crystal, symmetry, system, theory, remark, net spin moment [μ_B/atom], experiment
BaIrPtO6, P312, -0.5% biaxial strain in the (0001) plane, HSE, -, 0.33, -
SrCu2NiF8, P2/m, -, GGA-PBEsol, not the ground state, 0.33, -
TiMnCo4Sn2, "P4/nmm, #129", -, GGA-PBEsol, -, 0.88, -
LaIrCoO6, P312, at 4 GPa, BLYP, -, 0.29, -
Fe4CoAl2, "R-3m, #166", under 2 GPa pressure, PBEsol+SOC, -, 1.06, -
V2CrS4Se2, "P3m1, #156", "ε_biax = +2.25% in the (0001) plane, all other strains zero", r²SCAN+rVV10, -, 0.43, -
Mn2CoGe, "P4/mmm, #123", -, PBEsol+SOC, -, 1.29, "Mn2CoGe (F-43m): saturation moment per atom = 0.7475 μB (polycrystal, 5 K, SQUID)"
La2Rh4CoAs3, "P-4m2, #115", -, HSE, -, 0.22, -
MnPd2, Fmmm, -, r²SCAN, -, 0.00, -
Gd3Ag3Si2Ge, "P-62m, #189", -, PBEsol+U, -, 2.35, -
RuRhCo6, Pmm2, -2% biaxial strain in the (001) plane, r²SCAN, -, 1.41, -
EuNi2Ga, P63/mmc, -, GGA-PBEsol, -, 1.72, -
SrFe2Se6, "P-31m, #162", -, rev-vdW-DF2, -, 0.17, -
AgP2VS6, "P2/c, #13", -, DFT-LDA, -, 0.14, -
HfVO4, "I41md, #109", "[100] axis strained by +1.5%, remaining dimensions unchanged", r²SCAN, -, 0.17, -
Ni4Co4Si3Ge, "Pm, #6", at the lattice parameters of Pt4Co4Si3Ge, HSE, -, 0.55, -
ScTiTa2O8, "P2, #3", at the lattice parameters of LuScTa2O8, r²SCAN, -, 0.08, -
BaTaCoO6, "P312, #149", at the lattice parameters of BaTaRhO6, GGA-PBEsol, -, 0.22, -
tetrataenite (NiFe), -, "+2.25% shear, axes [100] and [001]", OFR2, -, 1.63, "unstrained Fe0.5Ni0.5 (alloy, Fm-3m): saturation moment per atom = 1.56 μB (single crystal, 300 K, disordered, volume magnetization)"
CrPd6In, "P4/mmm, #123", under uniaxial strain of +1% in the [100] direction, GAM, -, 0.00, -
CrMn2Fe, "Fm-3m, #225", -, GGA-PBEsol, doubtful, 0.99, -
FeIr3Ga2, "P4/mmm, #123", "ε_biax = +2% in the (110) plane, all other strains zero", GGA-PBEsol, -, 0.67, -
Sc2FeVO6, "R3, #146", -, optB86b-vdW, -, 0.55, -
CaCrO3, "Pm-3m, #221", -, optB88-vdW, not the ground state, 0.39, -